DFT results

HSE run on Hf2ZnSi, (010) film, about 9 Å thick (on the ordered crystal's own axes), with Cd for the outermost Zn finished: calculated band-gap energy = 0.00 eV
GGA-PBEsol run on GaPdSrBa [No. 160] finished: enthalpy of formation = -0.51 eV atom⁻¹
r²SCAN run on CaLaPt4 [F-43m] finished: unit-cell edge length a = 7.742 Å
MS1 run on Ir3Se2Te4 [No. 12] finished: density of states N(E) averaged over approximately EF ± 0.4 eV = 0.203 states/eV per atom
r2SCAN+D3(BJ) run on InGaSe2 [P-6m2], Cl substituting for Se (site 2 of 4), 1 in 24 finished: calculated energy separation between the highest filled and lowest empty states = 0.000 eV
r2SCAN+rVV10 run on MnBa2Te3 [No. 62], Sb(Te) center (site 3 of 3), 1 out of 24 (remark: not the ground state) finished: calculated width of the largest electronic gap close to EF = 0.783 eV, calculated energy separation between the highest filled and lowest empty states = 0.234 eV
DFT-LDA run on Mg2BaAs2 [No. 139], (1 0 0)-oriented surface, 17.2 Å thin film finished: calculated minimum vertical band gap = 0.462 eV
r²SCAN run on Mg4NbSbAs6 [Cm] finished: V/N = 27.0 Å^3/atom
r²SCAN run on AuAg6Zn2 [C2/m], (110) surface, 11.4 Å film finished: mean nearest-neighbour (NN) spacing = 2.642 Å, film thickness t from the outermost nuclear positions = 10.12 Å, shortest interatomic distance = 2.535 Å
PET-OMAD-S (machine-learned potential) run on α-Zr2N2S finished: V/N = 14.2 Å^3/atom [expt.: volume 14.43 Å³/atom (diffraction)]
r²SCAN run on VAg2LiS3Se [No. 8] finished: directionally averaged hole effective mass (harmonic mean) = 0.733 m_0, median optical transition energy = 4.485 eV, excess enthalpy over a mechanical mixture of R3m Ag3VS3Se and R3m Li3VS3Se = -11.65 meV atom⁻¹
HSE run on Zr3SnN [Cmcm], Al substituting for Sn, 1 in 6 finished: energy of substitution = 0.12 eV
GGA-PBEsol run on VCo2Ni [R-3m] finished: unit-cell edge length a = 4.944 Å, unit-cell edge length c = 17.94 Å, mass density = 8.951 g/cc, mean nearest-neighbour (NN) spacing = 2.400 Å, shortest interatomic distance = 2.378 Å
HSE run on K2SiP2 [No. 72], Ge(Si) center, 1 out of 6 finished: calculated width of the largest electronic gap close to EF = 1.920 eV, calculated energy separation between the highest filled and lowest empty states = 1.920 eV
r²SCAN run on Ag4Cu [Cmcm], (100) surface, 5.9 Å film finished: mean nearest-neighbour (NN) spacing = 2.734 Å, film thickness t from the outermost nuclear positions = 4.170 Å, shortest interatomic distance = 2.589 Å
HSE06+D3 run on CoAsO4 [No. 12], sheet, layer count 2 (remark: doubtful) finished: directionally averaged hole effective mass (harmonic mean) = 2.343 m_0